When CoNi3Si8 (No. 221) (biaxial ε∥ = +1.5%, (001) plane) is calculated with optB88-vdW, the calculated VBM–CBM gap is 0.00 eV.
When 1T-tin(IV) selenide (No. 164) (biaxial ε∥ = +1%, (0001) plane) is calculated with GW (G₀W₀@LDA), the calculated VBM–CBM gap is 0.56 eV. When unstrained SnSe2 (P-3m1) is measured, the band gap is 1.31 eV (indirect absorption edge at 5-300 K).
When GaAlAs2 (R3m) (-0.8% biaxial strain in the (0001) plane) is calculated with PBE+D3(BJ), the calculated VBM–CBM gap is 1.01 eV.
We ran PBEsol0 on TaNb2VO10 (No. 6) and found that its calculated VBM–CBM gap is 2.82 eV.
When LaScAl2O6 (No. 155) is calculated with HSE06, the calculated VBM–CBM gap is 5.53 eV.
When In2Au2O3S3 (No. 5) (biaxial ε∥ = +2%, (100) plane) is calculated with PBEsol, the calculated VBM–CBM gap is 0.22 eV.
We ran PBE0@PBE on GaAl2P2As (No. 44) ([001], [100] shear strain component = +3%) and found that its calculated VBM–CBM gap is 2.62 eV.
When beta-BaZn2P2 is calculated with RPBE, the calculated VBM–CBM gap is 0.00 eV.